DFT results

Formula & Space group & System & Theory & Remark & Result & lab value \\
\hline
Zr3NbN4 & I4/mmm, #139 & - & r2SCAN meta-GGA & - & E_form -1.73 eV per atom & - \\
Ni2Cu3 & P-3m1 & - & DFT (PBEsol) & - & ρ × λ parallel to the c axis 10.50 10⁻¹⁶ Ω m² & - \\
Pb4Cu2SeTe5 & P3m1, #156 & - & DFT-LDA & doubtful: it includes the strain energy of another functional's geometry & E_form -0.16 eV per atom & - \\
Mn3Si & Pm-3n, #223 & - & MS-PBEl & - & net magnetic moment μ 0.54 μ_B/atom & - \\
WC-type MoN & - & strained +2.25% in shear between [1-100] and [11-20] & DFT-LDA & - & electronic DOS in a window of about ±0.2 eV centered on the Fermi energy 0.523 states/eV per atom; mean Fermi velocity ⟨v_F⟩ 6.484 10⁵ m/s; elastic strain energy 3.725 meV per atom; shear stress τ 5.458 GPa & - \\
Pt & R-3m & - & r2SCAN meta-GGA & - & cell volume per atom 15.4 Å³ per atom & Pt (Fm-3m): volume 15.08 Å³/atom (diffraction) \\
Mn4Rh4Bi3Sb & P-43m, #215 & - & AM05 & - & net magnetic moment μ 1.19 μ_B/atom & - \\
TaCoAl & Imma, #74 & - & r2SCAN meta-GGA & - & wavenumber of the lowest-lying optical phonon at the Brillouin zone centre (negative if imaginary) 56.73 cm^-1 & - \\
zinc-blende BeO & - & +1.5% isotropic strain within the (001) plane & DD-r2SCANH & - & calculated band-gap energy 10.33 eV & unstrained BeO (wurtzite, P63mc): band gap 10.6 eV \\
YInGa2N4 & P3m1 & - & mBEEF & - & direction-averaged hole mass m_h (harmonic mean) 0.694 m_0 & - \\
Cd3Hg2S4Te & Imm2, #44 & -3% isotropic strain within the (100) plane & HSE06 hybrid DFT & - & calculated band-gap energy 0.73 eV & - \\
K2SCl6 & Fm-3m, #225 & - & DFT (PBEsol) & without LO-TO splitting & highest phonon wavenumber at q = 0 (without LO–TO splitting) 360 cm^-1 & - \\